Computed values

- Rb2NaInBr4 (space group P2/m, No. 10): optB88-vdW volume 36.4 Å^3/atom
- ZrIrCoAl (space group F-43m, No. 216), +2.4% biaxial (001) strain at constant perpendicular cell length: r²SCAN minimum optical phonon frequency ω_min at the Γ point (imaginary modes negative) 147.2 cm-1
- FrTl2TaO4 (space group I-42m, No. 121): HISS minimum optical phonon frequency ω_min at the Γ point (imaginary modes negative) -60.88 cm-1
- MgAgZn (space group I4mm), on the lattice of MgRhZn: HISS computed bandgap 0.00 eV
- Ti2Ag (space group I4/mmm): PBEsol heat of formation -0.08 eV atom⁻¹ [lab value: formation enthalpy -6.901 kJ/mol, or -0.02384 eV/atom (powder, direct synthesis calorimetry)]
- NaSnP (space group R3m, No. 160): LDA hole eff. mass (directional harmonic avg.) 0.447 mₑ
- MoCuNi2 (space group I-4m2, No. 119): HSE06 bulk elastic modulus 227 GPa
- YLuCu2Te4 (space group P2/m, No. 10): optB88-vdW (remark: without LO-TO splitting) highest-frequency Γ mode without LO–TO splitting 179 cm-1